HSE06@PBE run on niningerite (MgS), (001) surface, t_film = 10.4 Å finished: calculated smallest direct gap = 4.386 eV
DFT-PBE run on HfTiSi4 (Amm2), Ga(Si) center (site 3 of 4), Ga doping level: 25% finished: lattice constant a = 3.652 Å, lattice constant b = 3.667 Å, mean distance from the doped site to its 8 nearest neighbours = 2.697 Å, change in volume per atom = 2.468 %
DFT-PBE run on wittichenite Cu3BiS3 finished: lattice constant a = 6.899 Å, lattice constant b = 7.747 Å, lattice constant c = 10.43 Å; vs experiment: a = 6.716, b = 7.723, c = 10.395 Å (diffraction, on the paper's own axes)
rigid-ion Morse (force field) run on SrCaTi2O6 (Fm-3m) (remark: doubtful: the cell and its end members may not have kept one structure) finished: energy of mixing from SrTiO3 and CaTiO3 in the Pm-3m structure = 5.288 meV/atom
DFT (LDA) run on BiSbSe3 (R3m), sheet, 3-layer slab finished: electron affinity = 5.14 eV
EAM (force field) run on Ta (Im-3m), (110) surface, 4.6 Å film finished: surface energy = 1.95 J/m2; vs experiment: Ta (bcc, Im-3m): mean surface energy 2.9 J/m² (best value, extrapolated to 0 K)
PET-OMat-S (machine-learned potential) run on δ-TiH2 (Fm-3m), Mn substituting for Ti, 1 in 8 finished: substitution energy = 1.51 eV
DFT-PBEsol run on Pt2SiGe (Pmc2_1) finished: formation energy = -0.61 eV/atom
DFT-r2SCAN run on GeSi3 (P3m1), neutral Si vacancy (next to 3 Ge and 1 Si), 36-atom cell finished: calculated gap between filled and empty levels = 0.000 eV
SevenNet-0+D3(BJ) (machine-learned potential) run on NaLi7F8 (Fm-3m) finished: shear modulus (Hill average) = 39.71 GPa, Young's modulus (Hill average) = 97.78 GPa, elastic constant C11 = 107.3 GPa, elastic constant C12 = 37.35 GPa, elastic constant C44 = 43.22 GPa, highest zone-centre vibration of the computed cell = 522.5 cm⁻¹
LDA+U run on MgZn4S5 (R3m), (11-20) surface, 3.9 Å film finished: calculated band gap = 3.22 eV
HSE06@PBE run on antifluorite K2Se (Fm-3m), (111) surface, 4.3 Å film finished: electron affinity = 1.20 eV
PET-OMat-S (machine-learned potential) run on In6Se3Te2S (Cm), sheet, number of layers: 1 (remark: doubtful: it includes the strain energy of another functional's geometry) finished: formation energy = -0.46 eV/atom
WC run on wurtzite AlAs (P63mc), (11-20) surface, 4.0 Å film finished: ionization energy = 5.64 eV; vs experiment: AlAs (F-43m): ionisation energy 6 eV
PBE+D3(BJ) run on HfVS4 (P2/m), sheet, 1 layer finished: formation energy = -1.16 eV/atom
MACE-MPA-0 (machine-learned potential) run on TiSiC2 (P3m1), Bi(Ti) center (site 3 of 3), 1/9 substitution finished: substitution energy = 3.50 eV
DFT-PBEsol run on W2MoCrN4 (P-3m1), O(N) center (next to 3 Cr and 3 W), 1/16 substitution (remark: doubtful) finished: lattice constant a = 2.823 Å, lattice constant c = 11.08 Å, mean distance from the doped site to its 6 nearest neighbours = 2.190 Å, change in volume per atom = 0.469 %
DFT-PBEsol run on In6P3Sb2As (Cm) (remark: doubtful) finished: shear modulus (Hill average) = 23.00 GPa, Young's modulus (Hill average) = 60.47 GPa, Poisson's ratio (Hill average) = 0.314, Vickers hardness (empirical estimate) = 3.473 GPa, longitudinal speed of sound in a polycrystal = 4.009 km/s, transverse speed of sound in a polycrystal = 2.086 km/s
DFT-PBE run on Be24HfMn (C2/m), neutral Be vacancy (site 3 of 10), 26-atom cell finished: mean outward shift of the defect site's first shell of neighbours = 0.026 Å, largest shift of a host atom = 0.125 Å
DFT-PBE run on Ni2GeSi (P2_1/m) finished: lattice constant a = 5.292 Å, lattice constant b = 3.407 Å, lattice constant c = 5.764 Å, density = 6.971 g/cm³, mean distance to the nearest neighbour = 2.317 Å, β of the conventional cell = 90.02 °
DFT-PBEsol run on MgZr3(111) (Pm-3m), t_film = 10.2 Å finished: mean distance to the nearest neighbour = 2.999 Å, distance between the film's outermost nuclei = 7.923 Å, shortest distance between two atoms = 2.972 Å
optB88-vdW run on HfGeO4(100) (Cmmm), t_film = 9.8 Å finished: ionization energy = 7.83 eV
PBE+D3(BJ) run on WMoSe3Te (Imm2) finished: lattice constant a = 3.336 Å, lattice constant b = 26.11 Å, lattice constant c = 5.768 Å
SevenNet-l3i5 (machine-learned potential) run on Ge5Si7 (P3m1), P substituting for Si (site 6 of 7), 1 in 21 finished: substitution energy = 0.31 eV
DFT-PBE run on BaLaAlO4 (I4mm), neutral O vacancy (site 1 of 3), 35-atom cell finished: calculated widest gap near the Fermi level = 2.636 eV, calculated gap between filled and empty levels = 0.098 eV
DFT-PBE run on ScNi2Si2 (I4/mmm) finished: volume = 14.0 Å³/atom
DFT-PBE run on TaTiAl8(110) (P2/m), t_film = 7.6 Å finished: mean distance to the nearest neighbour = 2.688 Å, distance between the film's outermost nuclei = 6.459 Å, shortest distance between two atoms = 2.635 Å
DFT-PBEsol run on InGaP2 (Pmn2_1) finished: calculated band gap = 0.92 eV; vs experiment: InGaP2 (alloy, F-43m): band gap 1.9 eV (295 K)
r²SCAN+D3(BJ) run on ScTaS6 (Pm), sheet, number of layers: 1 (remark: doubtful) finished: work function = 4.38 eV
PET-OMat-S (machine-learned potential) run on Ge2SSe (Pmc2_1), sheet, number of layers: 1 (remark: doubtful: it includes the strain energy of another functional's geometry) finished: formation energy = -0.21 eV/atom
MEAM (force field) run on fcc Co(001), t_film = 3.5 Å finished: surface energy = 2.04 J/m2; vs experiment: Co (Fm-3m): mean surface energy 1.95 J/m² (solid-vapour, near melting point)
DFT-PBEsol run on calcite-type InBO3, V(B)⁰ center, 40-atom cell, μ_i = μ_i(pure element) finished: formation energy = 10.77 eV